crystal & symmetry & system & theory & remark & result & experimental value \\
\hline
InLiO & P4/mmm & (001) plane strained biaxially by -2.25%, remaining dimensions unchanged & SevenNet-l3i5 (machine-learned potential) & - & elastic strain energy 8.701 meV/atom; average in-plane stress (σ$_{xx}$ + σ$_{yy}$)/2 (tensile > 0) -4.805 GPa & - \\
rutile SnO$_2$ & - & +2% axial strain along [100] at fixed cross-section & HSE06@PBE & - & calculated minimum direct band gap 2.519 eV & SnO2 (P42/mnm): band gap = 3.5 eV (n-type electrode) \\
zinc-blende ZnTe & - & - & DFT (r2SCAN) & - & V/N 28.3 Å3/atom & volume = 28.08 Å³/atom (diffraction) \\
ScBa2NbO6 & P4/mmm & +4.5% biaxial strain in the (001) plane & DFT (PBE) & - & V/N 15.2 Å3/atom & - \\
NaLiTaNbO6 & R3 & -0.75% biaxial strain in the (0001) plane & DFT (PBEsol) & - & directionally averaged hole effective mass (harmonic mean) 2.286 m_e; elastic strain energy 1.040 meV/atom; average in-plane stress (σ$_{xx}$ + σ$_{yy}$)/2 (tensile > 0) -1.649 GPa & - \\
GeHf$_2$O$_6$ & C2 & ε$_{biax}$ = +3.6% in the (100) plane & HSE06@PBE & - & calculated minimum direct band gap 6.005 eV & - \\
Ta$_3$Ge & Pm$\bar{3}$m & - & DFT (PBEsol) & doubtful & average v$_F$ 3.328 10⁵ m/s & - \\
KLaTi$_2$O$_6$ & Amm2 & +2% uniaxial strain parallel to [100] & DFT (PBEsol) & - & V/N 11.9 Å3/atom & - \\